Calculated properties

revTPSS run on GaB3N2P2 in P3m1 finished: theoretical band gap = 0.15 eV
GLLB-SC run on Ge4SSe3 in #6, 4 GPa finished: theoretical band gap = 0.79 eV; vs experiment: GeS0.25Se0.75 (alloy, Pnma): band gap 1.27 eV (nanostructure, diffuse reflectance)
r2SCAN+D3(BJ) run on AlN, -0.8% equibiaxial strain in (10-10) finished: theoretical band gap = 5.03 eV; vs experiment: unstrained AlN (wurtzite, P63mc): band gap 6.28 eV (300 K)
HSE06 run on rock salt PbTe finished: theoretical band gap = 1.21 eV; vs experiment: band gap 0.19 eV (rock salt, 4 K, earlier experiment)
rev-vdW-DF2 run on WMoSeSTe2 in #156, under uniaxial strain of +0.8% in the [11-20] direction finished: theoretical band gap = 0.49 eV
B3LYP run on ilmenite AgSbO3 in #148 finished: theoretical band gap = 2.05 eV; vs experiment: optical gap 2.5 eV (at room temperature, by spectroscopic ellipsometry, on a pressed pellet)
GW (G0W0@PBE) run on HfPtSe4 in #10 finished: theoretical band gap = 0.81 eV
r2SCAN+D3(BJ) run on Cd4Se2STe in #25, under uniaxial strain of -3% in the [100] direction finished: theoretical band gap = 0.65 eV